{"formula": "Zn2STe", "sg": "I-42d", "xc": "SCAN0", "V/N [Å^3/atom]": 23.4}
{"formula": "C3H3BrN2O3", "sg": "P21/m, monoclinic", "case": "P = 6 GPa", "xc": "HSE06+D3", "V/N [Å^3/atom]": 9.5}
{"formula": "ordered Cd0.6Hg0.4S", "sg": "Imm2, orthorhombic", "case": "-0.75% equibiaxial strain in (001)", "xc": "CHGNet 0.3.0+D3(BJ) (machine-learned potential)", "V/N [Å^3/atom]": 25.5}
{"formula": "In3GaAl2N6", "sg": "P1", "xc": "PET-MAD-S 1.6 (machine-learned potential)", "V/N [Å^3/atom]": 12.9}
{"formula": "Co3Ni", "sg": "R-3m, rhombohedral", "xc": "DFT (PBEsol)", "V/N [Å^3/atom]": 10.4}
{"formula": "Hf3Sn", "sg": "Pm-3m, cubic", "xc": "HSE06 hybrid DFT", "V/N [Å^3/atom]": 21.4}
{"formula": "Ba2Sr2Zn", "sg": "I4/mmm, tetragonal", "case": "+0.75% uniaxial deformation along [100]", "xc": "PET-MAD-S 1.6 (machine-learned potential)", "V/N [Å^3/atom]": 48.4}
{"formula": "Ti4Ru", "sg": "R-3m, rhombohedral", "xc": "DFT (PBEsol)", "V/N [Å^3/atom]": 15.4}
{"formula": "MgPd2Ag", "sg": "Fm-3m, cubic", "xc": "MACE-MPA-0 (machine-learned potential)", "V/N [Å^3/atom]": 16.5}
{"formula": "ordered Cs0.5K0.5Te0.5Se0.5", "sg": "P3m1, trigonal", "case": "+2.4% uniaxial deformation along [11-20]", "xc": "PET-MAD-S 1.6+D3(BJ) (machine-learned potential)", "V/N [Å^3/atom]": 43.6}
{"formula": "Sn2Zr2O", "sg": "P4/mmm, tetragonal", "xc": "BEEF-vdW", "V/N [Å^3/atom]": 20.4}
{"formula": "W2Si3C5", "sg": "Imm2, orthorhombic", "xc": "DFT (PBEsol)", "V/N [Å^3/atom]": 11.4}
{"formula": "Sc4Sb2Se9", "sg": "Cm", "xc": "r2SCAN+D3(BJ)", "V/N [Å^3/atom]": 25.0}
{"formula": "fcc elemental silver", "case": "+0.75% equibiaxial strain in (111)", "xc": "MS-PBEl", "remark": "doubtful: the k-mesh, or the interpolation on it, may be too coarse", "V/N [Å^3/atom]": 17.3, "experiment": "unstrained Ag (Fm-3m): volume = 17.05 Å³/atom (293 K, diffraction)"}
{"formula": "CrNiGe", "sg": "P63/mmc, hexagonal", "xc": "mBEEF", "remark": "not the ground state; doubtful", "V/N [Å^3/atom]": 12.7}
{"formula": "Sc4FeCo", "sg": "P4/mmm, tetragonal", "xc": "DFT (PBEsol)", "V/N [Å^3/atom]": 18.2}
{"formula": "ordered Mg0.5Hg0.25Cd0.25Se", "sg": "P31m, trigonal", "xc": "r2SCAN meta-GGA", "V/N [Å^3/atom]": 27.7}
{"formula": "TiGa7", "sg": "Fm-3m, cubic", "xc": "MACE-MPA-0 (machine-learned potential)", "V/N [Å^3/atom]": 17.0}
{"formula": "OsS2Br12", "sg": "C2/m, monoclinic", "xc": "rVV10", "V/N [Å^3/atom]": 31.4}
{"formula": "W6NiGa", "sg": "Pm-3, cubic", "xc": "DFT (PBEsol)", "V/N [Å^3/atom]": 14.8}
{"formula": "6H-silicon carbide", "xc": "DFT (PBEsol)", "V/N [Å^3/atom]": 10.3, "experiment": "volume = 10.36 Å³/atom (6-layer polytype, diffraction)"}
{"formula": "ScNi2", "sg": "Fd-3m, cubic", "case": "P = 2.5 GPa", "xc": "DFT-LDA", "V/N [Å^3/atom]": 12.5, "experiment": "ScNi2 (Fd-3m) at ambient pressure: volume = 13.84 Å³/atom (diffraction)"}
{"formula": "Au2InO4", "sg": "I41/a, tetragonal", "xc": "DFT (PBEsol)", "V/N [Å^3/atom]": 12.3}
{"formula": "stibnite (antimony sulfide)", "case": "+0.75% equibiaxial strain in (100)", "xc": "r2SCAN+D3(BJ)", "V/N [Å^3/atom]": 24.7, "experiment": "unstrained Sb2S3 (Pnma): volume = 24.33 Å³/atom (225 K, diffraction)"}
{"formula": "Ga2Al2AsSb3", "sg": "Fmm2", "case": "Amm2 order", "xc": "DFT (PBEsol)", "V/N [Å^3/atom]": 27.3}
{"formula": "Ti2PtAl3", "sg": "Cmmm, orthorhombic", "xc": "MACE-MPA-0 (machine-learned potential)", "V/N [Å^3/atom]": 15.4}
{"formula": "CaMgPb2P4", "sg": "I-42m, tetragonal", "xc": "r2SCAN meta-GGA", "V/N [Å^3/atom]": 28.6}
{"formula": "Mo2Ni7", "sg": "C2/m, monoclinic", "xc": "DFT (PBEsol)", "remark": "doubtful: it relaxed to a cell whose proportions differ from the given one's by over 8%", "V/N [Å^3/atom]": 11.3}
{"formula": "In2AlF6", "sg": "C2/m, monoclinic", "xc": "DFT (PBEsol)", "V/N [Å^3/atom]": 13.9}
{"formula": "ordered Ca2Cu4Si0.5Ge0.5As3", "sg": "I-42m, tetragonal", "xc": "r2SCAN meta-GGA", "V/N [Å^3/atom]": 17.3}
{"formula": "ordered Cd0.25Hg0.5Zn0.25S", "sg": "P1, triclinic", "xc": "HSE06 hybrid DFT", "V/N [Å^3/atom]": 24.3}
{"formula": "silicon dioxide", "sg": "Ama2, orthorhombic", "xc": "DFT (PBEsol)", "V/N [Å^3/atom]": 15.5, "experiment": "SiO2 (P3221): volume = 12.55 Å³/atom (diffraction)"}